DFT results

With GW (G0W0 from LDA), we obtain for aluminum nitride (under biaxial strain of +1% in the (0001) plane) a calculated band gap of 5.4 eV. Experiment gives unstrained AlN (P63mc) a band gap of 6.0 eV (direct).
With DFT-PBE, we obtain for tetragonal Sr$_2$TiRuO$_6$ (I4/m) a ΔE$_f$ of -2.5 eV atom⁻¹.
With DFT-r2SCAN, we obtain for SD-Li$_2$PNO$_2$ (biaxially strained by +3% in the (010) plane, cell otherwise fixed) (remark: without LO-TO splitting) a highest Γ-point phonon frequency of 1076 1/cm.
With DFT-PBE, we obtain for TiV2MoN4 (P3m1) (P3m1 order with 9% unlike pairs) a density of states N(E) averaged over approximately E$_F$ ± 0.4 eV of 0.400 states/eV per atom.
Calculations on orthorhombic PtCdGa$_4$Bi$_4$ (C222) (4.5 GPa) with DFT-r2SCAN yield a calculated band gap of 0.0 eV.
With EAM (force field), we obtain for 4H hexagonal silver (under biaxial strain of +1.2% in the (0001) plane) a volume of 17 Å^3/atom. Experiment gives unstrained Ag (P63/mmc) a volume of 18.04 Å³/atom (diffraction).
Calculations on C15 YCo$_2$ with DFT-PBE yield a magnetic moment per atom of 0.6 μB per atom. In the lab, YCo2 (amorphous) shows a saturation moment per atom of 1.07 μB (per Co atom, extrapolated to 0 K).
With r2SCAN+D3(BJ), we obtain for trigonal AuAlTe$_2$ (P3m1) (under biaxial strain of -1.2% in the (0001) plane) a density of states N(E) averaged over approximately E$_F$ ± 0.2 eV of 0.234 states/eV per atom and an avg. Fermi velocity v$_F$ of 3.137 10⁵ m/s.
With DFT-PBEsol, we obtain for tetragonal Pb$_3$Hf$_2$O$_7$ (I4/mmm) an orientationally averaged effective hole mass (harmonic average) of 0.523 m_0.
With DFT-PBE, we obtain for Ge2ScSbTe5 (Cm) (remark: doubtful: it includes the strain energy of another functional's geometry) a ΔE$_f$ of -0.4 eV atom⁻¹.
With DFT-r2SCAN, we obtain for orthorhombic Pb$_2$HfTiO$_6$ (Pmm2) (+1.5% uniaxial deformation along [010]) a calculated band gap of 2.7 eV.
With PBE+D3, we obtain for tetragonal CeLaSb$_2$Te$_2$ (P4mm) (remark: doubtful: it includes the strain energy of another functional's geometry) a ΔE$_f$ of -1.2 eV atom⁻¹.
With DFT-PBEsol, we obtain for tetragonal ordered Sn$_{0.75}$Ge$_{0.25}$Se (I4/mmm) a ΔE$_f$ of -0.4 eV atom⁻¹.
Calculations on orthorhombic TaIr$_3$O$_8$ (Cmmm) with PET-OMat-S (machine-learned potential) yield a bulk modulus B of 250 GPa.
With MACE-MPA-0 (machine-learned potential), we obtain for cubic PdPtMn$_2$ (F$\bar{4}$3m) (remark: not the ground state) a lowest optical-branch frequency at the BZ center (negative for an imaginary mode) of 133.5 1/cm.
With SCAN, we obtain for rhombohedral HfVO$_4$ (R$\bar{3}$m) a magnetic moment per atom of 0.2 μB per atom.
With GFN1-xTB (tight binding), we obtain for rhombohedral Si$_5$C$_3$Ge$_2$ (R3m) (10 GPa) (remark: doubtful: the k-mesh, or the interpolation on it, may be too coarse) a density of states N(E) averaged over approximately E$_F$ ± 0.2 eV of 0.173 states/eV per atom.
With PBE+D3, we obtain for tetragonal KInSe$_2$ (I$\bar{4}$2d) a volume of 32 Å^3/atom. In the lab, KInSe2 (C2/c) shows a volume of 31.17 Å³/atom (diffraction).
With WC, we obtain for cubic perovskite SrNbO3 (Pm-3m) a DOS at the Fermi level of 0.237 states/eV per atom.
With DFT-PBE, we obtain for trigonal Sn$_2$CSi (P3m1) (-1.2% uniaxial deformation along [0001]) a volume of 22 Å^3/atom.
With PET-OMAD-S (machine-learned potential), we obtain for WMoSe6 (Cmmm) (remark: without LO-TO splitting) a highest Γ-point phonon frequency of 294 1/cm.
Calculations on tetragonal CoCu$_2$ (I4/mmm) (shear strain of +2.4% between the [001] and [100] directions) with DFT-PBEsol yield a magnetic moment per atom of 0.5 μB per atom.
With DFT-PBE, we obtain for BiInO2Se (I4mm) a volume of 18 Å^3/atom.
Calculations on chalcopyrite CuAlSe2 (I-42d) with RPBE yield a volume of 23 Å^3/atom. In the lab, it shows a volume of 21.54 Å³/atom (diffraction).